First-principles data

Al3AsPSb in Cm (at p = 0.5 GPa) was studied in PET-OMAD-S (machine-learned potential), where its volume equals 24 A^3/atom.
Al4P3As in Pmm2 was studied in GFN1-xTB (tight binding), where its volume equals 21 A^3/atom.
Within HSE06, CaGePt in Imm2 is found to have a volume of 20 A^3/atom. When CaGePt (Pnma) is measured, the volume is 19.59 Å³/atom (diffraction).
CoFeRhSi in F-43m was studied in r²SCAN+rVV10, where its volume equals 12 A^3/atom.
SiY3 in Pm-3m was studied in r2SCAN, where its volume equals 25 A^3/atom.
Al2CuNi in P3m1 was studied in EAM (force field) (remark: doubtful: it relaxed to a cell whose proportions differ from the given one's by over 8%), where its volume equals 14 A^3/atom.
Within PET-MAD-S 1.6 (machine-learned potential), AlN2Ta2Ti in P4/nmm is found to have a volume of 12 A^3/atom.
As2Cd in I4_122 (uniaxial strain ε = -1.5% along [110]) was studied in TM, where its volume equals 24 A^3/atom.
Within PBEsol, Cl4Cs2Yb in I4/mmm is found to have a volume of 34 A^3/atom.
Within vdW-DF-C09, rock-salt AsY in Fm-3m is found to have a volume of 24 A^3/atom. As measured, it has a volume of 24.21 Å³/atom (diffraction).
F6KSb in R-3 was studied in SevenNet-0 (machine-learned potential), where its volume equals 16 A^3/atom.
CN2Ta3Zr3 in P3m1 was studied in r2SCAN, where its volume equals 15 A^3/atom.
ordered CdS0.4Se0.6 in R3m ((0001) plane strained biaxially by -1%) was studied in vdW-DF2, where its volume equals 30 A^3/atom.
Within HSE06, NNiTi3 in Cmcm is found to have a volume of 13 A^3/atom.
Hf2In2N in R-3m was studied in r2SCAN, where its volume equals 19 A^3/atom.
D019 Al3Y in P6_3/mmc was studied in rVV10, where its volume equals 20 A^3/atom.
Within PET-MAD-S 1.6 (machine-learned potential), PbSi5Sn2 in P-42m (uniaxial strain ε = -0.75% along [001]) is found to have a volume of 26 A^3/atom.
Ag2WS4 in I-42m (+2% uniaxial strain along [100]) was studied in r²SCAN+rVV10, where its volume equals 24 A^3/atom.
Within SevenNet-l3i5 (machine-learned potential), Ba2CdO6W in I4/m is found to have a volume of 15 A^3/atom.
AlMn in P4/mmm was studied in r2SCAN (remark: doubtful), where its volume equals 14 A^3/atom.
As2BiCsZn4 in P4/mmm (at p = 1 GPa) was studied in mBEEF, where its volume equals 25 A^3/atom.
CaAg5 in F-43m was studied in PBEsol+D3, where its volume equals 19 A^3/atom.
As2GaIn5P2Sb2 in C2 was studied in HISS, where its volume equals 28 A^3/atom.
P2S3 in R-3m was studied in HSE06+D3, where its volume equals 18 A^3/atom.
PtSe8SnZr2 in P3m1 ((0001) plane strained biaxially by +3%) was studied in rVV10, where its volume equals 26 A^3/atom.
Within HSE06+D3, BrGaI2 in C2/m is found to have a volume of 44 A^3/atom.
Ag3BiS2Te2 in C2 was studied in r2SCAN, where its volume equals 29 A^3/atom.
Within LDA, MnSe2Zn in P-4m2 (remark: not the ground state) is found to have a volume of 22 A^3/atom.
ordered PbS0.5Te0.5 in R-3m was studied in r2SCAN, where its volume equals 31 A^3/atom.
Within r2SCAN, AsLi2NbO6 in R-3 is found to have a volume of 10 A^3/atom.
Ge6SiC in P3m1 was studied in HSE06, where its volume equals 20 A^3/atom.
Within r2SCAN, AsCaNZn in P4/nmm is found to have a volume of 17 A^3/atom.